Simulation summary

Compound & Space group & System & Theory & Remark & Result & observed \\
\hline
RbOsF6 & R-3 & - & PBEsol & - & net spin moment 0.38 μB/atom & - \\
GdPt5Al2 & I4/mmm, #139 & - & r2SCAN & - & minimum optical phonon frequency ω_min at the Γ point (imaginary modes negative) 71.99 cm-1 & - \\
AgInTeSe & P1, #1 & - & HSE06 & doubtful: it includes the strain energy of another functional's geometry & excess enthalpy over a mechanical mixture of R-3m AgInSe2 and R-3m AgInTe2 11.21 meV per atom & - \\
AgCu5 & P4/mmm, #123 & +1.5% [110] uniaxial strain & r2SCAN & without LO-TO splitting & maximum zone-center phonon frequency (no LO-TO splitting) 246 cm-1 & - \\
zinc-blende InBi & - & - & PBEsol & - & mean atomic volume 38.0 A^3/atom & InBi (P4/nmm): volume = 29.88 Å³/atom (diffraction) \\
FrRuCl2F4 & P-1 & - & r2SCAN & not the ground state; doubtful: the cell and its end members may not have kept one structure & excess enthalpy over a mechanical mixture of R-3 FrRuF6 and R-3 FrRuCl6 5.543 meV per atom & - \\
AgAlS2 & R-3m, #166 & (0001) biaxial strain, ε = -1% & WC & - & mean atomic volume 19.2 A^3/atom & unstrained AgAlS2 (P3m1): volume = 18.14 Å³/atom (diffraction) \\
SnO & Pmn2_1, #31 & (001) biaxial strain, ε = -1% & HSE06 & - & theoretical band gap 2.02 eV & unstrained SnO (P4/nmm): band gap = 0.7 eV \\
Rb2ZnCl4 & I4/mmm, #139 & - & PBEsol & - & compression modulus 22 GPa & - \\
BaNi3Ag2 & P6/mmm, #191 & lattice fixed to that of BaPt3Ag2 & r2SCAN & - & mean NN distance 2.844 Å; mean distance d_avg of the 8 nearest atoms from the Ni site 2.778 Å & - \\
ZrAgAl & P-6m2 & +1.5% uniaxial strain along [0001] & MACE-MPA-0 (machine-learned potential) & - & mean atomic volume 19.0 A^3/atom & - \\
Na2HgSnSe4 & I-4, #82 & - & SevenNet-0 (machine-learned potential) & - & compression modulus 25 GPa & - \\